tetragonal zinc fluoride(110) surface, 6.7-Å-thick slab by GGA-PBEsol -> valence band maximum below the vacuum level 8.38 eV
rock-salt RbCl in Fm-3m, (001) surface, 6.5 Å film by HSE -> valence band maximum below the vacuum level 6.92 eV
SnO2 in P3221, (0001) surface, 10.6 Å film by r²SCAN+rVV10 -> valence band maximum below the vacuum level 7.83 eV; vs expt.: SnO2 (P42/mnm): ionisation energy = 7.9 eV (valence band maximum relative to vacuum)
As2O3 in Fdd2, sheet, 1 layer by HSE06@PBE -> valence band maximum below the vacuum level 6.82 eV
Bi3SbTe6 in Cm, sheet, 3 layers by rVV10 (remark: doubtful) -> valence band maximum below the vacuum level 5.19 eV
ZrSnS4(110) surface in Imma, No. 74, 7.6-Å-thick slab by GGA-PBE -> valence band maximum below the vacuum level 6.11 eV
delta-gallium selenide, two-dimensional structure, number of layers: 1 by DFT-LDA -> valence band maximum below the vacuum level 6.02 eV; vs expt.: GaSe (phase not stated): ionisation energy = 5.4 eV
HgZnSeTe in P3m1, (11-20) surface, 12.9 Å film by GGA-PBEsol -> valence band maximum below the vacuum level 5.27 eV
zirconium pentatelluride (ZrTe5) in Cmcm, No. 63, two-dimensional structure, 2 monolayers by PBE+D3(BJ) (remark: doubtful: the k-points may have missed a band edge, or a crossing of bands) -> valence band maximum below the vacuum level 4.43 eV
zinc-blende GaN in F-43m, (110) surface, 20.7 Å film by optB86b-vdW -> valence band maximum below the vacuum level 5.97 eV; vs expt.: GaN (P63mc): ionisation energy = 7.5 eV (p-type; sum of electron affinity and band gap)
Pb2SeTe(11-20) surface in R-3m, No. 166, 8.9-Å-thick slab by r²SCAN -> valence band maximum below the vacuum level 4.88 eV
GdLaO3 in P3m1, (11-20) surface, 7.6 Å film by GGA-PBEsol -> valence band maximum below the vacuum level 4.07 eV
ScAgP2S6 in P-31c, No. 163, two-dimensional structure, number of layers: 1 by r²SCAN -> valence band maximum below the vacuum level 6.33 eV
carbon (C) in Fd-3m, No. 227, (110) surface, d_slab = 8.8 Å, hydrogen termination by GGA-PBE -> valence band maximum below the vacuum level 3.13 eV
Hg2ZnS2Se(11-20) surface in P3m1, No. 156, 6.2-Å-thick slab by r²SCAN+D3(BJ)-ATM -> valence band maximum below the vacuum level 5.91 eV
BiSbTe3, sheet by r²SCAN -> valence band maximum below the vacuum level 5.37 eV
wurtzite MgSe in P63mc, (11-20) surface, 4.2 Å film by PW91 -> valence band maximum below the vacuum level 6.33 eV
wurtzite ZnS in P63mc, (11-20) surface, 3.8 Å film by PBE+D4 -> valence band maximum below the vacuum level 6.26 eV; vs expt.: ZnS (phase not stated): ionisation energy = 7.5 eV
MgZnSe2, (11-20)-cut slab, ~10 Å thick by GGA-PBEsol -> valence band maximum below the vacuum level 5.96 eV
Pb5S3SeTe in R3m, (11-20) surface, 8.6 Å film by GGA-PBEsol -> valence band maximum below the vacuum level 4.69 eV
WSSe in R3m, sheet, 2 layers by PBE+D3(BJ) (remark: doubtful) -> valence band maximum below the vacuum level 4.32 eV
cadmium telluride (CdTe), (110) surface, 18.4-Å-thick slab by GGA-PBE -> valence band maximum below the vacuum level 5.20 eV; vs expt.: ionisation energy = 5.78 eV ((110) face)
indium oxychloride (InOCl) in Pmmn, No. 59, two-dimensional structure, number of layers: 1 by HSE -> valence band maximum below the vacuum level 8.72 eV
HZO (HfZrO4) in I41/a, No. 88, (110) surface, 3.5-Å-thick slab by r²SCAN -> valence band maximum below the vacuum level 6.26 eV